First-principles data

hybrid DFT (HSE06) gives Ba4Cu4TeSSe4 [P-1, No. 2] a ρ of 5.770 g/cm³, a mean NN distance of 2.665 Å, a cell parameter a of 6.660 Å, a length of lattice vector b of 7.398 Å, a lattice parameter c of 8.615 Å and an average distance between S and its 2 nearest neighbours of 2.391 Å. In the lab, bulk YbVO4 (I41/amd) shows a band gap of 3.79 eV (optical absorption). DFT (PBEsol) predicts that a (100) slab of YbVO4 (ytterbium vanadium oxide) [I41/amd, No. 141] (7.0 Å film) (remark: 4f levels left out; 4f moments left out) has a calculated minimum direct band gap of 3.199 eV. N12 predicts that intermetallic CaAg3In (100) [I4mm, No. 107] (10.3 Å film) has a calculated band-gap energy of 0.00 eV. DFT (r2SCAN) gives SbAsSe4 [Cm, No. 8] an effective mass of electrons of 0.30 m_0. hybrid DFT (HSE06) gives Ni3Sn-type La3Al (0001) [P63/mmc, No. 194] (10.7 Å film) a N(E) within ~0.2 eV of E_F of 0.793 states/eV per atom. DFT (r2SCAN) gives neutral antisite zinc on the tellurium sublattice (Zn_Te) (site 2 of 4) in HgZn5Te6 (mercury zinc telluride) [R3, No. 146] (24-atom cell) (remark: doubtful: the moment doesn't fit the electron count, so bands are partly filled on this k-mesh) a total spin moment m_s of the cell of 0.667 μB and a largest single-site spin moment (m_max) of 0.118 μB. r2SCAN+D3(BJ) predicts that a tellurium-on-sulfur substitution (Te_S) (site 5 of 9) in Nb2S9 (niobium sulfide) [P-1, No. 2] (5.56% Te) has a calculated maximum gap around the Fermi energy of 1.088 eV and a calculated energy gap between occupied and unoccupied states of 1.088 eV. DFT (r2SCAN) gives MgCu2SiS2Se2 [Fmm2, No. 42] a hole conductivity effective mass (directional harmonic mean) of 0.574 m_0.